Simulation summary

ZnHF [F-43m, No. 216]
functional: PET-MAD-S 1.6 (machine-learned potential)
average volume per atom: 9.7 Å³ per atom

Cs6OBr4 [R-3c], -2.25% biaxial strain in the (10-10) plane
functional: PET-OMAD-S (machine-learned potential)
E<sub>strained</sub> − E<sub>unstrained</sub>: 3.197 meV/atom
mean in-plane stress σ<sub>∥</sub> (positive = tensile): -0.558 GPa

ZrRuN2 [P4/mmm]
functional: DFT (PBE)
net spin moment: 0.13 μ_B/atom

Sr3VMnO8 [R3m], +3% biaxial strain in the (0001) plane
functional: PBEsol+U
largest atomic spin magnetic moment: 1.578 μB

Al<sub>2</sub>GaInSc<sub>2</sub>N<sub>6</sub> [C2, No. 5]
functional: DFT (PBE)
remark: doubtful: it includes the strain energy of another functional's geometry
formation energy from the elements: -0.87 eV atom⁻¹

zinc-blende cadmium sulphide, -2% axial strain in the [001] direction
functional: DFT (PBEsol)
remark: doubtful
static relative permittivity: 9.9
measured: unstrained CdS (P63mc): static permittivity 8.9 (300 K)

WNb [Cmmm], on the lattice of TaNb
functional: PET-OMat-S (machine-learned potential)
K<sub>0</sub>: 180 GPa

thallium(I) iodide (TlI) [F-43m, No. 216]
functional: revPBE
CBM effective mass: 0.72 m0

zinc-blende indium phosphide [F-43m, No. 216], +1% (001) biaxial strain
functional: GFN1-xTB (tight binding)
E<sub>strained</sub> − E<sub>unstrained</sub>: 1.261 meV/atom
mean in-plane stress σ<sub>∥</sub> (positive = tensile): 0.760 GPa

ZnMg<sub>2</sub>O<sub>3</sub> [P-3m1, No. 164], -1.5% axial strain in the [0001] direction
functional: r2SCAN meta-GGA
static relative permittivity: 13.0

TaNaSO<sub>2</sub> [P4/mmm, No. 123], +2% biaxial strain in (110), no Poisson relaxation
functional: r2SCAN meta-GGA
E<sub>strained</sub> − E<sub>unstrained</sub>: 11.68 meV/atom
mean in-plane stress σ<sub>∥</sub> (positive = tensile): 6.077 GPa

rutile germania
functional: DFT (PBE)
remark: doubtful
mean electronic dielectric constant ε<sub>∞</sub>: 4.574
orientationally averaged refractive index in the long-wavelength limit: 2.139
measured: electronic permittivity 4.1 (in the basal plane), refractive index 2.016 (crystalline, 6-coordinated Ge, at 589 nm, mean over crystal directions if anisotropic)